First-principles data

formula  symmetry  case  method  remark  result  lab value
rhombohedral Al2C2Sc2Si  #160  -  DFT-LDA  -  DOS near EF (about ±0.2 eV) 0.546 states/eV per atom  -
monoclinic BiPb  #12  -  GGA-PBE  -  DOS near EF (about ±0.2 eV) 0.551 states/eV per atom  -
glaserite-type BaMgNa2O8P2  #164  -  SevenNet-0+D3(BJ) (machine-learned potential)  -  formation energy from the elements -2.69 eV/atom  -
GeZrO3  Pm-3m  -  GGA-PBEsol  -  average volume per atom 13.7 A^3/atom  -
Pb3HfTi2O9  Cmmm  -  GGA-PBE  doubtful  hole effective mass (harmonic mean over directions) 0.463 m_e  -
trigonal C2SiTi  #156  uniaxial strain ∥ [11-20]: -1.6%  GGA-PBEsol  doubtful  conduction-band effective mass 1.02 m_e  -
trigonal CuGaO2  #156  -  SevenNet-l3i5 (machine-learned potential)  -  average volume per atom 12.3 A^3/atom  CuGaO2 (R-3m): volume = 11.32 Å³/atom (diffraction)
trigonal LaO6TiY2  #156  -  GGA-PBEsol  -  mass density 5.909 g cm⁻³; average nearest-neighbor distance ⟨dNN⟩ 2.217 Å; a-axis length 3.664 Å; unit-cell edge length c 11.13 Å; average Ti-site bond length (4 nearest neighbors) 2.108 Å  -
TaSi4C3Ge2  P3m1  -  vdW-DF-cx  -  DOS near EF (about ±0.2 eV) 0.370 states/eV per atom  -
tetragonal CSi9  #82  -  PET-OMat-S (machine-learned potential)  without LO-TO splitting  top zone-centre optical mode 673 cm-1  -
tetragonal CoCuPt2  #119  -  WC  -  DOS near EF (about ±0.2 eV) 1.024 states/eV per atom; avg. Fermi velocity vF 2.671 10⁵ m/s; spin polarization near the Fermi level -51.79 %; highest spin magnetic moment among all atomic sites 1.819 μB  -
rock-salt NTi  -  -  rVV10  -  DOS near EF (about ±0.4 eV) 0.442 states/eV per atom; G_VRH 179.9 GPa; aggregate Young's modulus Y (VRH) 441.4 GPa; elastic stiffness constant C11 499.4 GPa; elastic stiffness constant C12 189.9 GPa; elastic stiffness constant C13 120.8 GPa  shear modulus = 192 GPa (cubic), Young's modulus = 340 GPa, C11 = 625 GPa (cubic), C12 = 165 GPa (cubic)
cubic HfSn  #198  -  WC  doubtful: it includes the strain energy of another functional's geometry  formation energy from the elements -0.35 eV/atom  -
rhombohedral Al3Co  #166  -  PET-OMat-S (machine-learned potential)  without LO-TO splitting  top zone-centre optical mode 370 cm-1  -
brookite (O2Ti)  -  (010) biaxial strain, ε = +0.8%  rigid-ion Morse (force field)  -  strain energy per atom 1.545 meV per atom; average in-plane stress (tensile positive) 2.836 GPa  -
orthorhombic ordered Ta0.25Nb0.75Co3  #25  uniaxial strain ∥ [010]: -2.4%  DFT-LDA  -  DOS near EF (about ±0.4 eV) 1.112 states/eV per atom  -
ferroelectric NNaO2  -  ε = +2% along [010], all other strain components zero  PBE+D3  -  conduction-band effective mass 3.15 m_e  -
Fe3Pt2Ni3  Pmmm  +1% biaxial strain in the (010) plane  r²SCAN  -  magnetic moment 1.54 μB per atom  -
sinoite (N2OSi2)  -  (001) biaxial strain, ε = -1.6%  DFT-LDA  doubtful  hole effective mass (harmonic mean over directions) 3.161 m_e  -
LiBiO2  I41/amd  -  GGA-PBE  -  conduction-band effective mass 0.19 m_e  -
monoclinic B2NiO6Pb2  #14  -  PBE+U  -  highest spin magnetic moment among all atomic sites 1.780 μB  -
cubic Lu2O7Si2  #227  constrained to the Lu2Ti2O7 lattice  GGA-PBEsol  -  static dielectric constant 61.3  -
trigonal HfN3Zr2  #164  -  PET-OMat-S (machine-learned potential)  -  G_VRH 140.8 GPa; aggregate Young's modulus Y (VRH) 351.8 GPa; relative energy E_rel (reference: P-6m2 ordering) 0.994 meV per atom; Hill-averaged Poisson ratio 0.249; polycrystalline P-wave velocity 6.739 km/s; polycrystalline transverse sound velocity 3.893 km/s  -
orthorhombic F6LiMnRb  #74  -  r²SCAN  -  computed band gap on the k-point mesh, which may exceed the true gap (0 if below 0.1 eV) 0.00 eV  -